formula	space group	system	method	remark	result	measured
Cs2LiRhBr6	P-3m1	-	GGA-PBEsol	-	Hill shear modulus 5.79 GPa; aggregate Young's modulus Y (VRH) 14.86 GPa; second-order elastic constant C11 26.28 GPa; second-order elastic constant C12 8.08 GPa; second-order elastic constant C13 2.68 GPa; second-order elastic constant C33 24.67 GPa	-
In₄PAs₂Sb	No. 160	-	r2SCAN+D4	-	heat of formation -0.30 eV/atom	-
In-Al-Sn compound InAl₂Sn	No. 225	-	MS-PBEl	-	mean atomic volume 21.9 Å^3/atom	-
Li-Pt-Sn compound Li₂PtSn	No. 216	-	AM05	-	DOS within ~0.2 eV of EF 0.329 states/eV per atom; Fermi velocity averaged over the Fermi surface 9.627 10⁵ m/s; polarization-averaged intraband plasma energy 7.238 eV; ρ × λ (directional average) 9.225 10⁻¹⁶ Ω m²	-
B11 TiAu	-	-	GGA-PBEsol	-	resistivity ρ at 300 K 15.5 uOhm cm	-
Pd-Rh compound PdRh₃	No. 187	-	GGA-PBEsol	-	in-plane ρλ product 4.699 10⁻¹⁶ Ω m²; product of resistivity and electron mean free path along the c direction 4.358 10⁻¹⁶ Ω m²	-
La-Ga compound La₃Ga	No. 139	-	GGA-PBEsol	-	heat of formation -0.28 eV/atom	-
CaAl2Te2Se2	Pnc2	-	MACE-MPA-0+D3(BJ) (machine-learned potential)	-	lowest ω_opt(Γ) (< 0 if imaginary) 44.34 cm^-1	-
Sr₂GaO₃H	No. 107	-	TASK	-	CBM effective mass 0.48 mₑ	-
Mg₂FeH₆ (magnesium iron hydride)	No. 225	pressure: 5 GPa	GGA-PBEsol	without LO-TO splitting	maximum zone-center phonon frequency (no LO-TO splitting) 1962 cm^-1	Mg2FeH6 (Fm-3m) at ambient pressure: highest zone-centre phonon 1873 cm⁻¹ (Raman and inelastic neutron scattering)
Zr-Pt-Al compound Zr₂PtAl₃	No. 156	-	r2SCAN+SOC	-	DOS within ~0.2 eV of EF 0.643 states/eV per atom	-
strontium copper silicide (Sr₂CuSi)	No. 160	-	DFT-LDA	doubtful	Fermi velocity averaged over the Fermi surface 2.643 10⁵ m/s	-